First-principles data

In experiments on unstrained ZnGeP2 (I-42d), the highest zone-centre phonon is 399 cm⁻¹ (optical phonon spectroscopy). chalcopyrite ZnGeP2 (I-42d) (+0.5% biaxial strain in the (110) plane) was studied in HSE06 (remark: without LO-TO splitting), where its highest Γ-point phonon frequency equals 398 cm-1.
Within HSE06, Hg2GeTe4 (I-42m) (remark: without LO-TO splitting) is found to have a highest Γ-point phonon frequency of 234 cm-1.
Within r²SCAN, Ba2P (I4/mmm) (on the lattice of Ba2As) (remark: without LO-TO splitting) is found to have a highest Γ-point phonon frequency of 201 cm-1.
Within PET-OMat-S (machine-learned potential), MgNb2Rh3 (P4/mmm) (remark: without LO-TO splitting) is found to have a highest Γ-point phonon frequency of 291 cm-1.
Al2In2N3P (Cm) (under uniaxial strain of +1% in the [001] direction) was studied in r²SCAN (remark: without LO-TO splitting), where its highest Γ-point phonon frequency equals 683 cm-1.
Within rVV10, H5NCl2 (Imm2) (pressure: 4 GPa) (remark: without LO-TO splitting) is found to have a highest Γ-point phonon frequency of 3175 cm-1.
Ti3Ag (Pm-3n) (-3% biaxial strain in the (001) plane) was studied in r²SCAN (remark: without LO-TO splitting), where its highest Γ-point phonon frequency equals 317 cm-1.
ZnTeO4 (P2/c) was studied in r²SCAN (remark: without LO-TO splitting), where its highest Γ-point phonon frequency equals 787 cm-1.
SnGeSi (C2/m) (biaxially strained by -1.6% in the (100) plane) was studied in PBEsol (remark: without LO-TO splitting), where its highest Γ-point phonon frequency equals 445 cm-1.
Within HSE06, GaCuRhTi (F-43m) (biaxially strained by +1.2% in the (111) plane) (remark: without LO-TO splitting) is found to have a highest Γ-point phonon frequency of 242 cm-1.
PtIr (Pm-3m) was studied in MACE-MPA-0 (machine-learned potential) (remark: without LO-TO splitting), where its highest Γ-point phonon frequency equals 140 cm-1.
Mg2HfTiO6 (R3) (+1.5% uniaxial strain along [0001]) was studied in PBEsol (remark: without LO-TO splitting), where its highest Γ-point phonon frequency equals 756 cm-1.